Simulation summary

Crystal & Symmetry & System & Functional & Remark & Result & experiment \\
\hline
ordered CdSn$_{0.5}$Si$_{0.5}$P$_{2}$ & I$\bar{4}$ & - & DFT (PBEsol) & - & CBM effective mass 0.11 m0 & - \\
ordered SrLaAgSe$_{2.5}$S$_{0.5}$ & C2/m & - & PET-OMAD-S (machine-learned potential) & - & formation energy from the elements -1.49 eV/atom & - \\
InGaTe$_{2}$S & Cm & - & PET-OMAD-S+D3(BJ) (machine-learned potential) & - & bulk modulus 37 GPa & - \\
Ir$_{2}$AsPO$_{8}$ & Imm2 & - & MACE-MPA-0 (machine-learned potential) & - & bulk modulus 165 GPa & - \\
LaCr$_{2}$Si$_{2}$C & P4/mmm & - & DFT (r2SCAN) & - & lattice parameter a 4.001 angstrom; unit cell dimension c 5.433 angstrom; ρ 5.939 g cm⁻³; mean nearest-neighbor separation 2.269 angstrom; distance from silicon to the closest atom in its first coordination shell 2.449 angstrom; largest Si–ligand distance in the first coordination shell 3.162 angstrom & a = 4.063, c = 5.43 Å (polycrystal, powder XRD) \\
Fe2CrCSn & P4/mmm & +3% uniaxial strain along [001] & DFT (PBEsol) & - & lowest optical phonon frequency at Γ (imaginary shown as negative) 89.56 cm⁻¹ & - \\
B11 TiAg & - & [100]–[001] shear strain: +2.4% & EAM (force field) & - & lowest optical phonon frequency at Γ (imaginary shown as negative) 82.67 cm⁻¹ & - \\
cadmium oxide & Cmc2$_{1}$ & - & DFT (PBEsol) & - & Θ$_{D}$ (elastic) 209.6 K & CdO (NaCl type, Fm-3m): Debye temperature = 255 K (298 K, diffraction, X-ray Debye-Waller factors) \\
InAlPSb & P2221 & - & MACE-MPA-0 (machine-learned potential) & - & Θ$_{D}$ (elastic) 266.3 K & - \\
MgZrAuZn & F$\bar{4}$3m & using the MgZrAuAg cell parameters & DFT (PBEsol) & without LO-TO splitting & highest optical phonon frequency at Γ 234 cm⁻¹ & - \\
Zr$_{3}$Pt & Pm$\bar{3}$n & using the Ti$_{3}$Pt cell parameters & SCAN+rVV10 & - & calculated band gap 0.00 eV & - \\
Mg3ZnGe2O8 & Cm & - & DFT (PBEsol) & doubtful: the cell and its end members may not have kept one structure & Mg$_{2}$GeO$_{4}$–Zn$_{2}$GeO$_{4}$ mixing energy (Cmc21 endmembers as reference) 1.650 meV atom⁻¹ & - \\